Computed values

Q: What does MS2 give for Au$_{3}$Ag$_{2}$Cu$_{2}$Sn$_{2}$ [#156] (remark: doubtful: it includes the strain energy of another functional's geometry)?
A: The formation energy from the elements is 0.0 eV per atom.

Task: estimate the DFT (PBE) result for ordered Mg$_{0.5}$Zn$_{0.5}$O [#65] (biaxially strained by -1.6% in the (001) plane).
Answer: distance from oxygen to the furthest atom in its first coordination sphere 2.026 Å and perpendicular strain ε$_{⊥}$ along the (001) normal 1.535 %

Task: estimate the PET-OMat-S+D3(BJ) (machine-learned potential) result for Si$_{2}$GeO$_{6}$ [#21] (+1.6% uniaxial strain parallel to [100]).
Answer: mean atomic volume 15 Å³/atom

Task: estimate the DFT (PBEsol) result for a sheet of Mg2SnBr6.
Answer: E$_{vac}$ − E$_{CBM}$ 3.4 eV

Task: estimate the GFN1-xTB (tight binding) result for InGaAlAs$_{3}$ [#156].
Answer: bulk modulus B$_{0}$ 60 GPa

Q: What does rev-vdW-DF2 give for Ni2OSCl2 [Pmm2]?
A: The ρ is 3.901 g/cm^3, the average nearest-neighbor distance ⟨d$_{NN}$⟩ is 2.143 Å, the a-axis length is 3.177 Å, the unit-cell parameter b is 4.345 Å, the c lattice constant is 7.287 Å and the average Cl-site bond length (2 nearest neighbors) is 2.247 Å.

Task: estimate the DFT (PBE) result for NiAs-type MnSb [#194] (biaxially strained by +1% in the (0001) plane).
Answer: mean atomic volume 21 Å³/atom
As measured, unstrained MnSb (P63/mmc) has a volume of 21.42 Å³/atom (diffraction).

Q: What does rev-vdW-DF2 give for a sheet of GeSb2Se2Te2 (+2.4% biaxial strain in its plane) (remark: doubtful)?
A: The E$_{vac}$ − E$_{CBM}$ is 5.9 eV.

Q: What does HSE06@PBE give for ordered Hf$_{0.75}$Zr$_{0.25}$Se$_{2}$ [#111]?
A: The calculated band gap E$_{g}$ is 1.3 eV.

Task: estimate the DFT (PBE) result for ordered Hf$_{0.125}$Zr$_{0.875}$N [#139] (+2% uniaxial strain parallel to [100]).
Answer: mean atomic volume 12 Å³/atom

Q: What does SCAN give for gamma′-Fe$_{4}$C [#221] (spin-unpolarized) (remark: doubtful: it includes the strain energy of another functional's geometry)?
A: The energy difference E − E(FM start) is 791.7 meV per Fe atom.

Task: estimate the DFT (LDA) result for Li$_{2}$GeMoO$_{6}$ [#148] (at 8 GPa).
Answer: hole effective mass m$_{h}$* harmonically averaged over directions 1.805 m0

Task: estimate the DFT (PBE) result for YNbPtZn [#6] (biaxially strained by -0.5% in the (001) plane).
Answer: a-axis length 3.394 Å, unit-cell parameter b 4.435 Å, c lattice constant 5.285 Å, ρ 9.438 g/cm^3, average nearest-neighbor distance ⟨d$_{NN}$⟩ 2.701 Å and min. Nb–1NN distance 2.634 Å

Task: estimate the DFT (PBE) result for SiC [#166] (remark: without LO-TO splitting).
Answer: ω$_{max}$(Γ) 878 cm^-1
Experimentally, SiC (3-layer polytype, F-43m) has a highest zone-centre phonon of 795 cm⁻¹ (Raman).

Q: What does CHGNet 0.3.0 (machine-learned potential) give for zinc-blende InP (biaxially strained by -1.5% in the (001) plane)?
A: The mean atomic volume is 26 Å³/atom.
Measurements on unstrained InP (F-43m) find a volume of 25.03 Å³/atom (diffraction).

Q: What does DFT (r2SCAN) give for hcp Y [P63/mmc]?
A: The DOS within ~0.2 eV of E$_{F}$ is 1.809 states/eV per atom and the average Fermi velocity is 2.853 10⁵ m/s.

Task: estimate the DFT (PBEsol) result for cubic RbPbBr$_{3}$ (with the lattice vectors of CsPbBr$_{3}$).
Answer: calculated band gap E$_{g}$ 1.4 eV

Task: estimate the rSCAN result for MgZn$_{4}$CdTe$_{6}$ [#5].
Answer: calculated E$_{g}$ (direct) 1.838 eV

Q: What does WC give for cubic LaAlO$_{3}$ [#221] (+3% uniaxial strain parallel to [110])?
A: The effective mass of electrons is 0.55 m0.

Task: estimate the DFT (r2SCAN) result for ordered Ga$_{0.5}$Al$_{0.5}$P$_{0.25}$Sb$_{0.75}$ [#6] (remark: doubtful: it includes the strain energy of another functional's geometry).
Answer: formation energy from the elements -0.3 eV per atom

Q: What does MACE-MPA-0+D3(BJ) (machine-learned potential) give for TiSi$_{2}$O$_{6}$ [#5]?
A: The mean atomic volume is 14 Å³/atom.

Task: estimate the DFT (LDA) result for ordered Sc$_{0.25}$In$_{0.25}$Al$_{0.5}$N [#156].
Answer: ρ 4.536 g/cm^3, average nearest-neighbor distance ⟨d$_{NN}$⟩ 1.950 Å, a-axis length 3.285 Å, c lattice constant 21.14 Å and average In-site bond length (4 nearest neighbors) 2.096 Å

Task: estimate the DFT (PBEsol) result for ordered In$_{0.5}$Al$_{0.5}$Sb [#115] (+2.4% [001] uniaxial strain, lateral dimensions fixed).
Answer: effective mass of electrons 0.03 m0

Q: What does HSEsol give for a sheet of Hf2TiSnS8 (+1.5% uniaxial strain in its plane, at right angles to a shortest lattice vector, other dimensions held)?
A: The E$_{vac}$ − E$_{CBM}$ is 5.6 eV.

Q: What does DFT (PBEsol) give for AgGaTe$_{2}$ [#166]?
A: The DOS within ~0.2 eV of E$_{F}$ is 0.516 states/eV per atom, the average Fermi velocity is 7.270 10⁵ m/s, the direction-averaged Drude plasma frequency is 5.928 eV, the ħω_p,ab is 6.052 eV, the c-axis Drude plasma frequency is 5.673 eV and the (ρλ)_avg over directions is 11.21 10⁻¹⁶ Ω m².

Q: What does r2SCAN+D3(BJ)-ATM give for ordered Ge$_{1.5}$Si$_{1.5}$N$_{4}$ [#9] (biaxially strained by +1% in the (100) plane) (remark: doubtful)?
A: The hole effective mass m$_{h}$* harmonically averaged over directions is 1.553 m0.

Task: estimate the PET-OMat-S (machine-learned potential) result for NbTa [R-3m].
Answer: lowest q = 0 optical phonon frequency ν$_{opt}$ (minus sign if imaginary) 132.7 cm^-1

Task: estimate the DFT (PBEsol) result for ordered Sn$_{0.875}$Si$_{0.125}$ [#8] (biaxially strained by +1.5% in the (001) plane).
Answer: mean atomic volume 33 Å³/atom

Task: estimate the DFT (PBE) result for Cs$_{4}$WTeO$_{6}$ [#143] (remark: doubtful).
Answer: effective mass of electrons 3.35 m0

Q: What does Stillinger-Weber (force field) give for Cd$_{3}$S$_{2}$Se [#156] (biaxially strained by -2% in the (10$\bar{1}$0) plane)?
A: The energy relative to the unstrained structure is 8.221 meV per atom and the avg. in-plane stress (+ = tension) is -2.615 GPa.

Q: What does GFN1-xTB (tight binding) give for an atomically thin sheet of NbMoS$_{4}$?
A: The DOS within ~0.2 eV of E$_{F}$ is 0.735 states/eV per atom.

Task: estimate the DFT (LDA) result for thiospinel Co$_{3}$S$_{4}$.
Answer: formation energy from the elements -0.7 eV per atom
Experimentally, it has a formation enthalpy of -347.5 kJ/mol (linnaeite, 298 K).